DFT results

| formula | space group | lab value | method | V/N [Å3/atom] |
|---|---|---|---|---|
| Heusler GaCo2Ta | - | volume 12.99 Å³/atom (diffraction) | GGA-PBEsol | 13 |
| NbTaSe8ICl | P1 | - | rev-vdW-DF2 | 25 |
| Al2Ga2PSb2As | Pmm2 | - | GAM | 27 |
| Ga2ScN3 | Cmc2_1 | - | PET-OMat-S (machine-learned potential) | 13 |
| Ca2Cs2PSb | P4mm | - | HSE | 39 |
| Pd4CaSr3P4 | Pmm2 | - | HISS | 21 |
| Tl2PdBr6 | Fm-3m | - | HSE | 32 |
| V5Mo4 | I4/mmm | - | r²SCAN | 14 |